DFT results

WC gives PbZrBa₂O₆ (P4/mmm) a calculated band gap E_g of 1.09 eV. PET-OMAD-S+D3(BJ) (machine-learned potential) gives ordered Ga₀.₅Al₀.₅P (P-4m2) an atomic volume of 19.8 Å3/atom. rev-vdW-DF2 gives Sn3MoS2Se6 (P3m1) a D_calc of 5.910 g cm⁻³, an average nearest-neighbour interatomic distance of 2.682 Å, a length of lattice vector a of 3.628 Å, a c-axis lattice parameter of 24.40 Å and an average distance from the Sn site to its 6 nearest neighbors of 2.733 Å. LDA predicts that HfAl₂BaO₆ (R32) has a calculated band gap E_g of 3.13 eV. GGA-PBE predicts that ordered Zn₀.₂₅Cd₀.₇₅O (P-43m) (+0.5% biaxial strain in the (001) plane) has an atomic volume of 15.6 Å3/atom. Stillinger-Weber (force field) predicts that HgZnSe2 (R3m) (+2% biaxial strain in the (0001) plane, other dimensions held) has an E(ε) − E(0) of 9.049 meV per atom and a mean in-plane stress (negative in compression) of 2.769 GPa. GGA-PBE predicts that WAs2 (C2/m) has a formation energy of -0.06 eV/atom. LDA gives ZnHg₂Cd₂Se₅ (Imm2) a polycrystalline shear modulus in the Voigt-Reuss-Hill approximation of 13.84 GPa, a polycrystalline Young's modulus (Hill) of 38.68 GPa, a Poisson's ratio (Hill) of 0.397, a polycrystalline longitudinal sound velocity of 3.466 km s⁻¹, a polycrystalline transverse sound velocity of 1.431 km s⁻¹ and a Debye temperature derived from elastic moduli of 161.3 K. GGA-PBEsol gives an ultrathin sheet of SnCuO₂ (remark: doubtful) an E_vac − E_F of 5.19 eV. GGA-PBEsol predicts that ordered Ge₀.₇₅Si₀.₂₅ (C2/m) has a lowest Γ-point phonon frequency excluding acoustic modes (imaginary reported as negative) of 79.27 cm-1. MACE-MPA-0 (machine-learned potential) predicts that NbWTaAsP₂ (Cm) has a bulk modulus K of 238 GPa. r²SCAN predicts that MnMgSeTe (Pmm2) (remark: not the ground state) has an atomic volume of 29.2 Å3/atom. r²SCAN+D3(BJ) gives Ag₃InO₂ (Cmme) (at 4 GPa) an average DOS within approximately ±0.4 eV of the Fermi level of 0.154 states/eV per atom. r²SCAN predicts that pre-perovskite TiPbO₃ (-2.25% biaxial strain in the (110) plane, other dimensions held) has an orientationally averaged effective hole mass (harmonic average) of 1.298 m0. PET-MAD-S 1.6 (machine-learned potential) gives AlIn₂Sb₃ (P3m1) (remark: without LO-TO splitting) a top zone-centre optical mode of 315 cm-1. GGA-PBE gives Mn₄ZrCaSi₄ (C2/m) an average DOS within approximately ±0.2 eV of the Fermi level of 0.536 states/eV per atom, a DOS spin polarization near E_F of 8.93 % and a maximum spin magnetic moment on a single atom of 1.865 μ_B. GGA-PBE predicts that příbramite (CuSbSe2) (Pnma) (-3% biaxial strain in the (010) plane, other dimensions held) has an average nearest-neighbour interatomic distance of 2.451 Å, a minimum first-shell distance around Cu of 2.383 Å and a largest Cu–ligand distance in the first coordination shell of 2.409 Å. PET-MAD-S 1.6 (machine-learned potential) gives CsCl-type RhZr a C11 of 137.4 GPa, a C12 of 152.2 GPa and a C44 of 27.43 GPa. PET-MAD-S 1.6 (machine-learned potential) gives GeSi6C7 (R3m) (remark: doubtful: it includes the strain energy of another functional's geometry) a formation energy of 0.70 eV/atom. r²SCAN predicts that NiCoSi₄ (R-3m) (remark: doubtful: it includes the strain energy of another functional's geometry) has a formation energy of -0.43 eV/atom. GGA-PBE predicts that an ultrathin sheet of GaAlIn₄Se₆ (remark: doubtful) has an electron affinity χ of 4.14 eV. SevenNet-l3i5 (machine-learned potential) predicts that Bi₂TlIn (P3m1) has a C44 of 4.75 GPa, a Poisson's ratio (Hill) of 0.406, a polycrystalline longitudinal sound velocity of 2.142 km s⁻¹, a polycrystalline transverse sound velocity of 0.851 km s⁻¹ and a Debye temperature derived from elastic moduli of 82.26 K. Experimentally, HfN (Fm-3m) has a volume of 11.53 Å³/atom (diffraction). GGA-PBE gives rock-salt HfN an atomic volume of 11.7 Å3/atom. GGA-PBE gives SnGeO₂S₂ (Cmmm) (at 12 GPa) a length of lattice vector a of 6.411 Å, a unit-cell parameter b of 8.067 Å, a c-axis lattice parameter of 3.360 Å, a D_calc of 5.495 g cm⁻³, an average nearest-neighbour interatomic distance of 2.082 Å and a minimum first-shell distance around Ge of 1.938 Å.